First-principles data

Crystal, Symmetry, System, Method, Remark, Highest-frequency Γ mode without LO–TO splitting [cm^-1], experiment
Zr2CO, "P4/mmm, No. 123", -, r2SCAN, without LO-TO splitting, 516, -
SrO, "P63/mmc, No. 194", B4-type starting model, r2SCAN+D3(BJ), without LO-TO splitting, 325, SrO (Fm-3m): highest zone-centre phonon 227 cm⁻¹ (infrared dielectric response)
ZrPtGa, "P63/mmc, No. 194", uniaxial strain ε = -0.75% along [11-20], HSE06, without LO-TO splitting, 251, -
TiSTe, "P-3m1, No. 164", "(0001) biaxial strain, ε = -1.5%", rVV10, without LO-TO splitting, 348, -
Bi2O3, R-3c, -, PBEsol, without LO-TO splitting, 510, -
NaHTe, "P21/m, No. 11", -, PET-OMat-S (machine-learned potential), without LO-TO splitting, 1967, -
MgCd2O3, P-3m1, -1.5% biaxial strain in the (0001) plane, r2SCAN, without LO-TO splitting, 536, -
TiRuAl2, "F-43m, No. 216", pressure: 8 GPa, r2SCAN, without LO-TO splitting, 410, -
ordered ZnSe0.8Te0.2, "I-4m2, No. 119", "+2% biaxial strain in (100), no Poisson relaxation", Stillinger-Weber (force field), without LO-TO splitting, 318, -
SnS2, "Fd-3m, No. 227", uniaxial strain ε = -3.6% along [001], LDA, without LO-TO splitting, 325, "unstrained SnS2 (P-3m1): highest zone-centre phonon 339 cm⁻¹ (single crystal, room-temperature far-infrared reflectivity)"
LaAu2Zn2, "I4/mmm, No. 139", -, PBEsol, without LO-TO splitting, 165, -
Y2C electride, -, +4.5% shear deformation between [11-20] and [1-100], PBEsol, without LO-TO splitting, 408, -
LiYTe2, "P-3m1, No. 164", -, PET-OMat-S (machine-learned potential), without LO-TO splitting, 271, -
Sr2LuAsO6, "C2/m, No. 12", -, r2SCAN, without LO-TO splitting, 794, -
BaMgIn3, "I-4m2, No. 119", "(001) biaxial strain, ε = +0.5%", PBEsol, without LO-TO splitting, 195, -
AgMg2GaO4, "I-42m, No. 121", +1.12% shear deformation between [001] and [100], PBEsol, without LO-TO splitting, 631, -